When monoclinic Ag2ZnSiSe4 in Pc, no. 7 is calculated with DFT-PBEsol, the mean atomic volume is 23.5 A^3/atom.
We ran DFT-HSE06 on tetragonal titanium digermanide in I4/mmm, no. 139 and found that its mean atomic volume is 15.9 A^3/atom. Experimentally, TiGe2 (Fddd) has a volume of 15.97 Å³/atom (diffraction).
When tetragonal BaYNO in P4/mmm, no. 123 is calculated with SevenNet-0 (machine-learned potential), the mean atomic volume is 18.6 A^3/atom.
We ran DFT-HSE06 on rhombohedral SrAl2SnO6 in R3, no. 146 and found that its mean atomic volume is 10.6 A^3/atom.